Calculated properties

* tetragonal CaCl2: HSE calculated E_gap 6.84 eV [experiment: CaCl2 (Pnnm): band gap 10.5 eV (single crystal, XPS and quantum yield)]
* tetragonal LaTh2 (space group #139): r²SCAN calculated E_gap 0.00 eV
* ε-InSe: DD-r2SCANH with spin-orbit coupling calculated E_gap 1.43 eV [experiment: band gap 1.31 eV (4 K, near-band-edge photoluminescence peak)]
* orthorhombic BaPbAl4O8 (space group #44): HSE calculated E_gap 5.65 eV
* tetragonal Au4Cd (space group #87): r²SCAN calculated E_gap 0.00 eV
* scheelite LuVO4: DD-r2SCANH with spin-orbit coupling calculated E_gap 4.82 eV [experiment: LuVO4 (I41/amd): band gap 3.8 eV (single crystal)]
* cubic Ba2AlSbO6 (space group #225): HSE calculated E_gap 3.43 eV
* orthorhombic LiZnVO4 (space group #63): HSE calculated E_gap 4.49 eV
* hexagonal Cs3AgO (space group #194): HSE calculated E_gap 2.15 eV
* triclinic CsLiBe2Cl6 (space group #1): HSE calculated E_gap 7.56 eV
* orthorhombic K2HgTe2 (space group #72): GW (G₀W₀@r2SCAN) calculated E_gap 2.35 eV
* TiO2-II (space group Pbcn): HSE calculated E_gap 4.21 eV [experiment: TiO2 (Pbcn): band gap 3.18 eV (powder, nanostructure, valence-loss EELS and UV-VIS diffuse reflectance)]
* Cs3NbS4 (space group I-43m): r2SCAN+rVV10 calculated E_gap 2.77 eV
* AgAlGeSe4 (space group I-4): HSE calculated E_gap 2.50 eV [experiment: AgAlGeSe4 (phase not stated): band gap 2.02 eV]
* Cu2MoSe4 (space group I-42m): HSE calculated E_gap 1.53 eV
* tetragonal LuFe2Ge2 (space group #139): r²SCAN calculated E_gap 0.00 eV [experiment: band gap 0 eV (metallic, no gap)]